Computed values

Task: estimate the PBEsol result for CsLi2BiBr6 (R-3) ((10-10)-plane biaxial strain: +0.5%) (remark: without LO-TO splitting).
Answer: highest zone-center phonon 254 cm-1

Task: estimate the PBEsol result for Ca3Zn3BiAs2H3 (R3) (constrained to the Ca3Zn3BiSb2H3 lattice) (remark: without LO-TO splitting).
Answer: highest zone-center phonon 1284 cm-1

Q: What does PBEsol give for CaAuAg (Imm2) (remark: without LO-TO splitting)?
A: The highest zone-center phonon is 201 cm-1.

Task: estimate the PBEsol result for CaPbTe2 (R-3m) (remark: without LO-TO splitting).
Answer: highest zone-center phonon 176 cm-1

Q: What does PET-OMAD-S (machine-learned potential) give for Ti3VC2Sn2 (P3m1) (remark: without LO-TO splitting)?
A: The highest zone-center phonon is 639 cm-1.

Task: estimate the PET-OMat-S (machine-learned potential) result for Hf2SnSb3 (P-4m2) (remark: without LO-TO splitting).
Answer: highest zone-center phonon 186 cm-1

Task: estimate the optPBE-vdW result for MgScPt (I4mm) (on the lattice of MgScNi) (remark: without LO-TO splitting).
Answer: highest zone-center phonon 306 cm-1

Q: What does PET-OMat-S+D3(BJ) (machine-learned potential) give for HfSn3SSe7 (P3m1) (remark: without LO-TO splitting)?
A: The highest zone-center phonon is 307 cm-1.

Q: What does PBEsol give for In3GaP3As (Amm2) (remark: without LO-TO splitting)?
A: The highest zone-center phonon is 331 cm-1.

Q: What does PBEsol give for WMo8 (I4/mmm) (+1.2% biaxial strain in the (100) plane) (remark: without LO-TO splitting)?
A: The highest zone-center phonon is 258 cm-1.

Task: estimate the r2SCAN result for Lu2Ga2P2SbAs (P2) (constrained to the In2Ga2P2SbAs lattice) (remark: without LO-TO splitting).
Answer: highest zone-center phonon 347 cm-1

Q: What does PBEsol give for SrMg2Ti2O7 (Imm2) (-3% axial strain along [100] at fixed cross-section) (remark: without LO-TO splitting)?
A: The highest zone-center phonon is 790 cm-1.

Q: What does MACE-MPA-0 (machine-learned potential) give for K2SnH6 (Fm-3m) (remark: without LO-TO splitting)?
A: The highest zone-center phonon is 1429 cm-1.

Task: estimate the PBEsol result for ordered ZnTe0.5Se0.5 (Cm) ((001)-plane biaxial strain: +0.8%) (remark: without LO-TO splitting).
Answer: highest zone-center phonon 235 cm-1

Q: What does PBEsol give for Cs2La2SSe3 (P3m1) ((0001)-plane biaxial strain: -0.75%) (remark: without LO-TO splitting)?
A: The highest zone-center phonon is 231 cm-1.

Q: What does r2SCAN give for Ca2VO4 (I4/mmm) (constrained to the Sr2VO4 lattice) (remark: without LO-TO splitting)?
A: The highest zone-center phonon is 556 cm-1.

Task: estimate the PET-MAD-S 1.6 (machine-learned potential) result for Cu2CdGeSSe3 (Cm) (at a pressure of 2 GPa) (remark: without LO-TO splitting).
Answer: highest zone-center phonon 337 cm-1

Q: What does PBEsol give for L12 Pt3In (Pm-3m) (+2.4% uniaxial strain along [001]) (remark: without LO-TO splitting)?
A: The highest zone-center phonon is 186 cm-1.

Q: What does r2SCAN give for PbFeO3 (Pm-3m) (remark: without LO-TO splitting)?
A: The highest zone-center phonon is 472 cm-1.

Task: estimate the r2SCAN result for TaIr5 (C2/m) (constrained to the TaPt5 lattice) (remark: without LO-TO splitting).
Answer: highest zone-center phonon 152 cm-1

Q: What does vdW-DF3-opt1 give for Ta2Pd (Fmmm) (remark: without LO-TO splitting)?
A: The highest zone-center phonon is 175 cm-1.

Q: What does PET-OMat-S (machine-learned potential) give for MgTi2Pt2 (Immm) (remark: without LO-TO splitting)?
A: The highest zone-center phonon is 371 cm-1.

Q: What does rVV10 give for AgNCO (P21/m) (-1.5% uniaxial strain along [100]) (remark: without LO-TO splitting)?
A: The highest zone-center phonon is 2159 cm-1.
When unstrained AgNCO (P21/m) is measured, the highest zone-centre phonon is 2152 cm⁻¹ (powder, FT-IR absorption).

Task: estimate the HSE06 result for Mn3Pb (P6_3/mmc) (remark: without LO-TO splitting).
Answer: highest zone-center phonon 201 cm-1